formula	symmetry	system	expt.	theory	average volume per atom [Å³/atom]
Pd2InAl	P4/mmm	-	-	optB88-vdW	16.6
Hf2N2S	P-3m1, No. 164	-	-	r²SCAN	14.1
Ag5Ba2BiSSe5	Cm, No. 8	-	-	GGA-PBEsol	24.6
Cs2PbS4Zn2	C2/m, No. 12	-	-	r²SCAN	27.9
NiCu4	I4/m	+1.2% biaxial strain in the (001) plane	-	GGA-PBEsol	11.1
manganese disulfide (MnS2)	R-3m, No. 166	-	MnS2 (Pa-3): volume = 18.76 Å³/atom (diffraction)	rVV10	19.9
L12 Pd3Sn	-	(111) biaxial strain, ε = +1.5%	unstrained Pd3Sn (Pm-3m): volume = 15.71 Å³/atom (diffraction)	r²SCAN	16.3
Cu2Ti	P6/mmm, No. 191	-	-	r²SCAN	13.0
Ag2NiSn2	P-6m2, No. 187	-	-	HSE	19.1
BiHAt2	P63/mmc	-	-	rVV10	30.7
Fe3Os2RuTa3Zn3	Imm2, No. 44	-	-	PET-OMat-S (machine-learned potential)	14.2
MgNSc3	Pm-3m, No. 221	-	-	SCAN	18.3
B4ScTa	P6/mmm, No. 191	-	-	PET-MAD-S 1.6 (machine-learned potential)	9.5
Ag2I6Te	R-3, No. 148	-	-	r2SCAN+D3(BJ)	35.7
BAl2As3	P3m1	-	-	PET-OMAD-S+D3(BJ) (machine-learned potential)	19.3
In4Sn	C2/m, No. 12	(001) biaxial strain, ε = -0.75%	-	HSE	26.5
lanthanum indate (LaInO3)	P63/mmc, No. 194	-2% uniaxial strain parallel to [11-20]	unstrained LaInO3 (Pnma): volume = 13.97 Å³/atom (295 K, diffraction)	MACE-MPA-0+D3(BJ) (machine-learned potential)	15.7
Sc3MoRu4	P4/mmm	-	-	GGA-PBEsol	15.5
C4NbSi2Ta	P3m1, No. 156	-	-	MS-PBEl	12.3
InY2Zn	P4/mmm, No. 123	-	-	HISS	24.6
BeBrCl3Cu2	Cm, No. 8	-	-	PET-OMat-S (machine-learned potential)	21.7
Al2GaN4Sc	P-42m, No. 111	-1.5% uniaxial strain parallel to [001]	-	WC	11.7
Hg2MgPb2S5	Imm2, No. 44	-	-	SCAN+rVV10	28.1
LuScNb2O8	I-4m2	-	-	LDA	13.0